| Compound | Symmetry | Case | Functional | Calculated energy band gap [eV] | experiment |
|---|---|---|---|---|---|
| tetragonal Hf3NbO8 | P-4m2 | +2% biaxial strain in the (001) plane | DFT (PBEsol) | 0.00 | - |
| tetragonal AuCuGa2Se4 | I-4 | - | vdW-DF-cx | 0.00 | - |
| monoclinic ordered Cd0.5Zn0.5Se | Cm | - | HSE06@PBE | 1.79 | Cd0.5Zn0.5Se (alloy, F-43m): band gap = 2.1 eV (experimental value quoted from Adachi's 2009 compilation) |
| ZnSiN2 | R-3m | - | PBE+D3(BJ) | 2.43 | - |